the relaxation of a second structure type (r²SCAN) run on half-Heusler NiScSb in F-43m, cubic finished: DFT bandgap change ΔE_g on going to the ZrBeSi-type phase = -0.36 eV, volume change on transformation to the ZrBeSi-type structure = -1.0 %
r²SCAN+rVV10 run on AgTa2F12 in P-1 finished: average volume per atom = 13.9 Å3/atom; vs experiment: volume = 14.84 Å³/atom (diffraction)
r2SCAN run on CsCl-type ZnMn finished: net magnetization = 0.00 Bohr magnetons per atom
r2SCAN run on Be2SrN2 in I4/mcm, tetragonal finished: shear modulus of elasticity = 75 GPa, elastic modulus = 184 GPa
r2SCAN run on In4Y2Ba6O15 in P2/c, monoclinic finished: formation enthalpy = -2.66 eV atom⁻¹
r²SCAN+U fit to orders run on calcite-type vanadium borate, transition: Curie finished: mean-field estimate of the Curie point from J_ij fitted to spin-configuration energies = 79 K, Weiss temperature θ from a fit to spin-configuration energies = 79 K, magnon band width W_mag (fit to spin configurations) = 43 meV, spin stiffness D (fit to magnetic orderings) = 43 meV Å²
HSE06 run on AlGa2InO6 in C2/c, monoclinic finished: HSE06 bulk modulus = 181.4 GPa, modulus of rigidity from HSE06 = 80 GPa, HSE06 Young's modulus = 210 GPa
r2SCAN run on NaCu3Ti4O12 in Im-3 finished: average volume per atom = 9.9 Å3/atom
r2SCAN run on Au4Cu3Pd in P4/mmm, tetragonal, (102) surface plane finished: surface energy = 1.31 J m⁻²
r²SCAN+rVV10 run on Mg5SrP4 in P-3m1, trigonal finished: density = 2.62 g/cm³, formation energy with respect to competing phases = 20 meV/atom, cohesive energy E_c = 3.48 eV atom⁻¹
HSE06 run on magnesium phosphide (Mg3P2) in P-3m1, trigonal finished: calculated E_g (direct) = 2.62 eV; vs experiment: Mg3P2 (Ia-3): band gap = 1.6 eV (approximate value)
diffusion Monte Carlo on cohesion (with LDA's fixed nodes, against r²SCAN) run on Ba2P7Br in P21/m finished: ΔE_coh (DMC − DFT) = -0.08 eV atom⁻¹